Crystal & Space group & System & Theory & Remark & Result & measured \\
\hline
TiSi$_{2}$AsPS$_{2}$ & Pnma & - & r2SCAN & - & ρ 2.97 g/cm³; decomposition energy (negative if stable) 42 meV per atom; E$_{coh}$ per atom 4.45 eV per atom & - \\
wurtzite MgTe & - & - & r2SCAN+rVV10 & - & net magnetization 0.00 μ_B/atom & - \\
Sr$_{4}$RuO$_{6}$ & R$\bar{3}$c & - & HSE06 & - & theoretical minimum direct band gap 1.94 eV & - \\
CaMgAsI & R$\bar{3}$m & - & r2SCAN+rVV10 & - & ΔE$_{f}$ -1.40 eV per atom & - \\
LaC$_{9}$ & C2/m & - & r2SCAN+rVV10 & - & net magnetization 0.00 μ_B/atom & - \\
CsNiO$_{2}$F & Cmcm & - & r2SCAN+U & - & elastic shear modulus 14 GPa; Young's modulus 38 GPa & - \\
ordered Ge$_{0.05}$Si$_{0.95}$C & P3m1 & - & r2SCAN+rVV10 & - & elastic shear modulus 199 GPa; Young's modulus 463 GPa & - \\
V$_{6}$O$_{13}$(001) slab & C2/m & - & r2SCAN & - & E$_{surf}$ 0.40 J/m2 & - \\
AgTaS$_{3}$ & Pnma & - & r2SCAN & - & V/N 23.0 A^3/atom & AgTaS3 (Cmc21): volume 18.39 Å³/atom (diffraction) \\
Bi$_{2}$S$_{3}$ & R$\bar{3}$m & - & HSE06+D3 & - & V/N 27.0 A^3/atom & Bi2S3 (Pnma): volume 25.36 Å³/atom (diffraction) \\
Pr$_{2}$Pt$_{2}$In & P4/mbm & - & r2SCAN & - & B$_{0}$ 94 GPa & - \\
CrZr$_{2}$VN$_{4}$ & Cm & - & r2SCAN & - & B$_{0}$ 243 GPa & - \\
Li$_{2}$H$_{3}$IO$_{6}$ & Cm & - & HSE06 & - & theoretical minimum direct band gap 4.75 eV & - \\
Ni$_{26}$RuPt$_{50}$Zn & P3 & - & r2SCAN & the magnetic order is undecided & largest local moment 1.17 μB; spontaneous magnetization 0.01 T; magnitude of the spin polarization at the Fermi level 2 %; E(lowest non-FM order) − E(FM) -43 meV per magnetic atom & - \\
Ca$_{23}$HgSb$_{8}$(BO$_{3}$)$_{8}$ & P$\bar{6}$m2 & - & r2SCANh & - & V/N 18.2 A^3/atom & - \\
orthorhombic BaSnSi5N8 & Pmn2_1, orthorhombic & - & HSE06 & - & ΔE$_{f}$ -1.05 eV per atom & - \\
ZrVSi & P4/nmm & - & r2SCAN & the magnetic order is undecided & largest local moment 0.33 μB; spontaneous magnetization 0.00 T; magnitude of the spin polarization at the Fermi level 0.00 %; E(lowest non-FM order) − E(FM) 0.0 meV per magnetic atom & - \\
BiO2 & P21 & - & r2SCAN & - & ρ 9.04 g/cm³; decomposition energy (negative if stable) 58 meV per atom; E$_{coh}$ per atom 3.70 eV per atom & - \\
ordered Hg$_{17}$CdO$_{19}$ & C2 & - & HSE06 & - & net magnetization 0.00 μ_B/atom & - \\
Ba2CaTeO6 & Fm-3m & neutral O vacancy, O-rich & r2SCAN & - & formation enthalpy 3.97 eV & - \\
Ga$_{2}$SiO$_{3}$ & P4/n & - & r2SCAN & - & theoretical minimum direct band gap 0.26 eV & - \\
Hf$_{8}$Ti$_{16}$O$_{47}$Te & Cm & - & r2SCAN & - & net magnetization 0.00 μ_B/atom & - \\
PrNiSb & F-43m & - & r2SCAN+rVV10 & - & V/N 22.9 A^3/atom & - \\
Hf$_{2}$ON$_{2}$(11$\bar{3}$) slab & P1 & - & r2SCAN & - & E$_{surf}$ 1.49 J/m2 & - \\
LiHgAl3Si3O12 & P-1 & - & r2SCAN & - & net magnetization 0.00 μ_B/atom & - \\
Li$_{31}$Zr$_{16}$N$_{31}$ & Cm & neutral N vacancy (V$_{N}$) & r2SCAN & - & change in total cell magnetization due to one vacancy 0.98 μB & - \\
Sr31Mg16Sb32 & Cm & - & r2SCAN & - & net magnetization 0.00 μ_B/atom & - \\
Sn$_{7}$Ge$_{24}$MoTe$_{32}$ & R3m & - & r2SCAN+rVV10 & - & ρ 6.18 g/cm³; decomposition energy (negative if stable) 67 meV per atom; E$_{coh}$ per atom 3.31 eV per atom; electronic density of states at the Fermi level N(E$_{F}$) 0.08 per eV per atom & - \\
LaAlN$_{2}$ & P3$_{1}$21 & - & r2SCAN & - & ΔE$_{f}$ -1.59 eV per atom & - \\
VW$_{4}$C$_{5}$ & P6$_{3}$/mmc & - & a learned potential, on a structure that the potential relaxed and DFT didn't & - & equilibrium volume V$_{0}$ from ML force field relaxation only (no DFT relaxation) 10.12 A^3/atom; formation energy from a machine-learning potential on its own relaxed structure without DFT relaxation -0.196 eV per atom; MLP-predicted formation energy with respect to competing phases for a structure relaxed by the MLP only, without DFT 62 meV per atom & - \\
TlYCl$_{6}$ & P2$_{1}$/c & - & r2SCAN+rVV10 & - & V/N 26.5 A^3/atom & - \\
Ag$_{2}$Ir$_{2}$O$_{7}$ & Fd$\bar{3}$m & - & r2SCAN & the magnetic order is undecided & largest local moment 0.23 μB; spontaneous magnetization 0.12 T; magnitude of the spin polarization at the Fermi level 22 %; E(lowest non-FM order) − E(FM) 1 meV per magnetic atom & - \\